{"formula": "In4AlN3Sb2", "sg": "Cm", "xc": "DFT (PBEsol)", "volume per atom [Å³ per atom]": 19.8}
{"formula": "triclinic C24H12Cl4N4O2S8", "sg": "No. 2", "case": "at a pressure of 6 GPa", "experiment": "C24H12Cl4N4O2S8 (P-1) at ambient pressure: volume 13.26 Å³/atom (293 K, diffraction)", "xc": "r2SCAN+D3(BJ)", "volume per atom [Å³ per atom]": 10.4}
{"formula": "A15 Nb3Al", "sg": "Pm-3n", "case": "at 3 GPa", "xc": "DFT (PBEsol)", "volume per atom [Å³ per atom]": 16.7}
{"formula": "orthorhombic Y5PAs4", "sg": "No. 71", "case": "+0.8% (001) biaxial strain", "xc": "DFT (r2SCAN)", "volume per atom [Å³ per atom]": 24.6}
{"formula": "1T-TaS2", "experiment": "TaS2 (Fmm2): volume 35.06 Å³/atom (diffraction)", "xc": "r2SCAN+rVV10", "volume per atom [Å³ per atom]": 19.5}
{"formula": "TiO", "sg": "P-62m", "experiment": "TiO (Fm-3m): volume 9.11 Å³/atom (diffraction)", "xc": "DFT (PBEsol)", "volume per atom [Å³ per atom]": 10.1}
{"formula": "Ba3Sr2CaO6", "sg": "C2", "xc": "DFT (r2SCAN)", "volume per atom [Å³ per atom]": 18.7}
{"formula": "monoclinic InScY6N8", "sg": "No. 10", "xc": "DFT (r2SCAN)", "volume per atom [Å³ per atom]": 14.0}
{"formula": "monoclinic Pd3Si4", "sg": "No. 12", "case": "+2% (100) biaxial strain", "xc": "SevenNet-0 (machine-learned potential)", "volume per atom [Å³ per atom]": 16.3}
{"formula": "C22H17N", "sg": "C2", "case": "at 1 GPa", "experiment": "C22H17N (C2) at ambient pressure: volume 9.67 Å³/atom (133 K, diffraction)", "xc": "rVV10", "volume per atom [Å³ per atom]": 8.8}
{"formula": "monoclinic PdPt5S12", "sg": "No. 12", "case": "+1.6% strain applied along the [100] axis", "xc": "r2SCAN+D3(BJ)", "volume per atom [Å³ per atom]": 19.2}
{"formula": "orthorhombic AlAgS2", "sg": "No. 33", "experiment": "AlAgS2 (P3m1): volume 18.14 Å³/atom (diffraction)", "xc": "hybrid DFT (HSE06)", "volume per atom [Å³ per atom]": 21.5}
{"formula": "trigonal GaPtLaO6", "sg": "No. 149", "xc": "MACE-MPA-0 (machine-learned potential)", "volume per atom [Å³ per atom]": 13.6}
{"formula": "rhombohedral C5As4", "sg": "No. 161", "case": "at a pressure of 6 GPa", "xc": "r2SCAN+rVV10", "volume per atom [Å³ per atom]": 12.7}
{"formula": "monoclinic C16H11BrO", "sg": "No. 14", "case": "at a pressure of 2 GPa", "experiment": "C16H11BrO (P21/c) at ambient pressure: volume 10.64 Å³/atom (153 K, diffraction)", "xc": "r2SCAN+D3(BJ)", "volume per atom [Å³ per atom]": 9.2}
{"formula": "HfMn2Zn3", "sg": "P4/mmm", "xc": "DFT (PBEsol)", "remark": "not the ground state", "volume per atom [Å³ per atom]": 14.3}